DFT results

Formula  Space group  System  lab value  Functional  Remark  Atomic volume [Å3/atom]
Ag6Ga  C2/m  -  -  HISS  -  17.4
LaYGa2Ge2  P-3m1  -  -  PET-OMat-S (machine-learned potential)  doubtful: this method may have relaxed the cell to another structure than the given one  22.7
zinc selenide (ZnSe)  Fm-3m  -  ZnSe (F-43m): volume 22.76 Å³/atom (diffraction)  HSE06  -  18.9
CuInAl3GaO8  R3m  ε_biax = -1.5% in the (0001) plane  -  PET-MAD-S 1.6 (machine-learned potential)  -  9.9
Na2LiWO3F3  R3  -  -  r2SCAN  -  12.3
Zr6Ti4AgAu  I4/mmm  -  -  SCAN+rVV10  -  19.9
Hf3Ge3N8  R-3m  ε_biax = -1.5% in the (11-20) plane  -  r2SCAN  -  11.5
Na3TeF  Pm-3m  -  -  r2SCAN  -  20.3
Y2TeH4  R-3m  -  -  PBEsol  -  13.3
Li3Zr3PdPt2Ga3  Imm2  -  -  r²SCAN+D3(BJ)-ATM  -  15.5
nickel disilicide (NiSi2)  Fm-3m  ε_biax = -2.25% in the (110) plane  unstrained NiSi2 (Fm-3m): volume 13.17 Å³/atom (diffraction)  PBEsol  -  12.8
Gd3ScO  Pm-3m  under 6 GPa pressure  -  PBEsol  not the ground state  20.9
Pb3SnSe4  P4/mmm  -  -  PBEsol  -  27.9
SrRhSn  P4/nmm  -  -  PBEsol  -  25.0
aluminum monoxycarbide (Al2CO)  R-3m  ε_biax = +2.25% in the (10-10) plane  -  PBEsol  -  10.3
KRbAl2Se4  Pm  -  -  PBEsol  -  33.7
Cs2ZrCl4Br2  C2/m  -  -  PBEsol  -  31.8
WPd3In2  P4/mmm  -  -  AM05  -  16.2
InSn  Pm-3m  -  -  PBEsol  -  26.1
Y2ScNiCu2Al3  Amm2  -  -  SevenNet-l3i5 (machine-learned potential)  -  18.0
La3SnO  Pm-3m  ε_biax = +1.6% in the (001) plane  -  LDA  -  25.3
BeCu2SnSeS3  P1  -  -  rev-vdW-DF2  -  19.3
PdNi2Ga  P4/mmm  ε_biax = +1.6% in the (110) plane  -  MS-PBEl  -  12.5
Ag8CuNi  Cmmm  ε_biax = -1.5% in the (001) plane  -  PBEsol  -  15.3
CsLi2As  Pmmn  -  -  PBEsol  -  26.1
Gadox (gadolinium oxysulfide)  -  -  volume 17.15 Å³/atom (293 K, diffraction)  r2SCAN  -  17.2
zinc-blende cadmium telluride  F-43m  -  volume 34.01 Å³/atom (diffraction)  PBEsol+D3(BJ)  -  32.9
Fr2TlInI6  Fm-3m  -  -  PET-MAD-S 1.6+D3(BJ) (machine-learned potential)  -  46.5
wurtzite BeSe  P63mc  -  -  r2SCAN  -  17.3
TiSiO4  I-4  +1.5% biaxial strain in the (001) plane  -  MS-B86bl  -  21.0
NaAgCaSnS4  I-4  -  -  PBEsol  -  26.4
Pd3Sn  Pmmn  -  Pd3Sn (Pm-3m): volume 15.71 Å³/atom (diffraction)  HSE06  -  15.9